Computed values

Calculations on NiAuSn [I4/mmm] with MACE-MPA-0 (machine-learned potential) yield a B0 of 92 GPa. Calculations on Ca2PtPd [P4/mmm] with DFT-HSE06 yield a B0 of 64 GPa. Calculations on antifluorite distrontium silicide with DFT-r2SCAN yield a B0 of 31 GPa. In experiments on RuAl (Pm-3m), the bulk modulus is 208 GPa (polycrystal, experimental column of Table 8). With DFT-r2SCAN, we obtain for B2 ruthenium aluminide a B0 of 223 GPa. With DFT-PBEsol, we obtain for Ba2AgCu [R3m] a B0 of 18 GPa. Calculations on rock-salt tin arsenide [Fm-3m] with DFT-PBEsol yield a B0 of 74 GPa. Calculations on TaW6 [R-3m] with DFT-PBEsol yield a B0 of 307 GPa. Calculations on Pb5Sn2S5Se2 [R3m] with DFT-PBEsol yield a B0 of 58 GPa. With DFT-PBEsol, we obtain for In4P2AsSb [P-4m2] a B0 of 56 GPa. With DFT-PBEsol, we obtain for Sr2HgO3 [R-3m] a B0 of 74 GPa. With rVV10, we obtain for CaPb2Br6 [C2/m] a B0 of 21 GPa. Calculations on Co3GaAl2 [P4/mmm] with MACE-MPA-0 (machine-learned potential) yield a B0 of 186 GPa.